First-principles data

Formula, Symmetry, Case, experimental value, Functional, Remark, Result
LaPtIrGe2, I-4m2, -, -, DFT (PBEsol), -, elastic stiffness constant C33 211.7 GPa; elastic stiffness constant C44 80.56 GPa; isotropically averaged Drude plasma energy 3.620 eV; free-carrier plasma energy in the ab plane 3.212 eV; c-axis Drude plasma frequency 4.323 eV; orientationally averaged ρλ figure of merit 16.51 10⁻¹⁶ Ω m²
ordered Mg0.2Zn0.8S, I-4m2, -, -, DFT (PBEsol), without LO-TO splitting, highest Γ-point phonon frequency 405 cm⁻¹
Al3 As2 Ga2 Sb3, R3m, under 1.5 GPa pressure, -, r2SCAN-L, -, calculated smallest direct gap 0.737 eV
ordered Hg0.25Zn0.75S, Cm, -, -, DFT (r2SCAN), -, lowest zone-center optical phonon frequency (negative if imaginary) 30.82 cm⁻¹
Li1 S8, P-1, -, -, DFT-LDA, -, atomic volume 19 Å³ per atom
N3 Nb2 Ti2, I4/mmm, -, -, PET-OMat-S (machine-learned potential), -, formation energy per atom -1.3 eV atom⁻¹
Mg1 Pb2 S2 Se1, Immm, -, -, SevenNet-l3i5 (machine-learned potential), -, bulk elastic modulus 57 GPa
V2Ru, P4/mmm, -, -, DFT (r2SCAN), -, formation energy per atom -0.3 eV atom⁻¹
Ba1 Bi1 Ca1 O6 Sb1, R3, -, -, DFT (r2SCAN), -, atomic volume 15 Å³ per atom
Sr1 Zn4, I4/mmm, -, -, DFT (r2SCAN), -, atomic volume 19 Å³ per atom
N5 P1 Sr9, Cm, -, -, BLYP, doubtful: it includes the strain energy of another functional's geometry, mixing energy relative to Sr3N2 and Sr3P2 in the C2/m structure 20.88 meV per atom
N, Immm, under 1.5 GPa pressure, "N2 (Pa-3): optical gap 8.5 eV (film, 6 K, VUV absorption)", HSE06+D3(BJ), -, calculated band gap 8.9 eV
Sc4CuRu3, Im-3m, -, -, PET-OMAD-S (machine-learned potential), -, isotropic aggregate V_S 2.733 km s⁻¹; elastic Debye temperature θ_D 361.8 K
Al1 Nb1 O4, I41md, sheared by +1.5% between the [001] and [100] axes, -, HSE12s, -, calculated smallest direct gap 4.057 eV; E(ε) − E(0) 0.950 meV per atom; shear stress σ_s 2.005 GPa
YGaSe3, P3m1, on the lattice of YInSe3, -, HSE06+D3(BJ), -, calculated band gap 0.8 eV
TaGe2, P6222, -, volume 15.79 Å³/atom (diffraction), rev-vdW-DF2, -, atomic volume 17 Å³ per atom